Na4Cu(P3O9)2·4H2O (P-1): calculated and measured properties

Volume. Measurements give 11.08 Å³/atom (diffraction) and 11.05 Å³/atom (diffraction). Calculations give 10.84 Å³/atom with r²SCAN+U and 10.85 Å³/atom with r2SCAN meta-GGA.